1. Sn5SiGe6 (P31m), +4.5% shear strain between [1-100] and [11-20]: r²SCAN+SOC total energy per atom referenced to zero strain 6.917 meV/atom, stress in shear 1.819 GPa
2. tetragonal SrNi₂As₂ (I4/mmm, no. 139), (001) biaxial strain, ε∥ = +3%, ε⊥ = 0: DFT (PBE) electronic density of states near the Fermi level (within about 0.2 eV) 0.634 states/eV per atom, total energy per atom referenced to zero strain 17.43 meV/atom, average in-plane normal stress (+ tensile, − compressive) 4.833 GPa
3. wurtzite ZnS, (0001) biaxial strain, ε∥ = +2%, ε⊥ = 0: r2SCAN meta-GGA total energy per atom referenced to zero strain 8.214 meV/atom, average in-plane normal stress (+ tensile, − compressive) 3.431 GPa
4. W2MoS6, sheet, +1% biaxial strain in its plane: HSE06 hybrid DFT EA 3.90 eV
5. tetragonal ordered ZnS₀.₅Se₀.₅ (P4/mmm, no. 123): DFT (PBEsol) bulk modulus B 96 GPa
6. rhombohedral SnHfO₃ (R3̄, no. 148): r²SCAN+rVV10 V/N 16.9 Å3/atom
7. monoclinic Si₂GeN₄ (P2₁/m, no. 11), +2% strain applied along the [100] axis: DFT (PBEsol) (remark: doubtful) electron effective mass m* 0.43 m_0
8. B2 CoFe (Pm-3m): EAM (force field) polycrystalline P-wave velocity 5.771 km s⁻¹, transverse acoustic velocity vT in polycrystalline form 2.857 km s⁻¹, θD from the mean sound velocity 424.5 K
9. monoclinic NaFeO₂ (C2/m, no. 12): BLYP total magnetic moment per atom 0.00 μB per atom; vs experiment: NaFeO2 (R-3m): saturation moment per atom 1.25 μB (in a saturating field, pulsed-field magnetization to 25 T)
10. orthorhombic TaNbRu₅Co (Immm, no. 71), +3% strain applied along the [100] axis: DFT (PBE) electronic density of states near the Fermi level (within about 0.2 eV) 1.202 states/eV per atom, total energy per atom referenced to zero strain 12.26 meV/atom, stress along the uniaxial loading direction (positive for tension) 8.715 GPa
11. MoO3, sheet, +1.5% biaxial strain in its plane: DFT-LDA electron effective mass m* 0.76 m_0
12. PtNi2 (I4/mmm): DFT (PBE) V/N 12.6 Å3/atom
13. trigonal WMo₂CrN₄ (P3m1, no. 156): r2SCAN meta-GGA electronic density of states near the Fermi level (within about 0.2 eV) 0.484 states/eV per atom
14. Ba2ZrPbO6 (P4/mmm), +2.4% biaxial strain in the (001) plane: DFT (PBE) V/N 16.2 Å3/atom
15. TaSiC2 (P3m1): DFT (PBE) formation energy per atom 0.07 eV atom⁻¹
16. trigonal ordered W₀.₅Mo₀.₅Se₁.₅Te₀.₅ (P3m1, no. 156): HSE06 hybrid DFT computed minimum direct band gap 1.355 eV
17. trigonal BeNiO₂ (P3m1, no. 156): AM05 formation energy per atom -1.57 eV atom⁻¹
18. tetragonal SrNi₂Ge₂ (I4/mmm, no. 139): vdW-DF-cx V/N 17.4 Å3/atom
19. trigonal Cs₂PtC₂ (P3̄m1, no. 164), (101̄0) biaxial strain, ε = -2.25%: GLLB-SC electron effective mass m* 0.35 m_0
20. tetragonal TaWN₂ (P4/mmm, no. 123), lattice fixed to that of TaNbN₂: optB88-vdW (remark: doubtful) average band velocity magnitude at EF 5.986 10⁵ m/s
21. InBSb2 (R3m): DFT-LDA formation energy per atom 0.44 eV atom⁻¹
22. tetragonal ordered Ga₀.₂₅Al₀.₇₅As (P4̄m2, no. 115): DFT (PBE) (remark: without LO-TO splitting) highest optical phonon frequency at Γ 376 cm⁻¹
23. orthorhombic Mn₃Fe₅ (Cmm2, no. 35): DFT (PBEsol) electronic density of states near the Fermi level (within about 0.2 eV) 1.199 states/eV per atom, near-EF spin polarization 44.78 %, largest single-site spin moment (m_max) 2.287 μ_B
24. rhombohedral ordered Mg₀.₅Zn₀.₅Se₀.₅Te₀.₅ (R3m, no. 160): DFT-LDA (remark: doubtful: it includes the strain energy of another functional's geometry) formation energy per atom -0.78 eV atom⁻¹
25. tetragonal SnAs₂Se₄ (I4̄m2, no. 119): TPSS (remark: doubtful) electronic density of states near the Fermi level (within about 0.2 eV) 0.264 states/eV per atom
26. MnCo3 (P4/mmm): r2SCAN meta-GGA (remark: doubtful: it includes the strain energy of another functional's geometry) formation energy per atom 0.21 eV atom⁻¹
27. zinc-blende FeN, (001) biaxial strain, ε = -2.4%: r2SCAN meta-GGA electronic density of states near the Fermi level (within about 0.2 eV) 0.571 states/eV per atom, average band velocity magnitude at EF 3.892 10⁵ m/s, total energy per atom referenced to zero strain 9.721 meV/atom, average in-plane normal stress (+ tensile, − compressive) -6.528 GPa
28. cubic HfPtGe (F4̄3m, no. 216), lattice fixed to that of TiPtGe: GW (G₀W₀@PBE) computed electronic band gap 1.75 eV
29. RuCoAl2 (Fm-3m): PW91 V/N 12.7 Å3/atom
30. MgSn2ZnO4 (P4/nmm), at 4 GPa: PBE+D3(BJ) relative change in volume ΔV/V0 -7.816 %
31. orthorhombic SrTiO₃ (Amm2, no. 38): DFT (PBEsol) lattice parameter along the a axis 3.889 Å, b-axis length 5.510 Å, lattice constant c 5.515 Å, calculated density 5.156 g/cm³, average nearest-neighbor distance ⟨dNN⟩ 2.066 Å, minimum nearest-neighbour distance for Ti 1.899 Å; vs experiment: SrTiO3 (Pm-3m): density 5.13 g/cm³ (specific gravity)
32. monoclinic Pb₃Ti₂SnO₉ (Pm, no. 6), -0.8% strain applied along the [010] axis: MACE-MPA-0 (machine-learned potential) total energy per atom referenced to zero strain 0.334 meV/atom, stress along the uniaxial loading direction (positive for tension) -0.902 GPa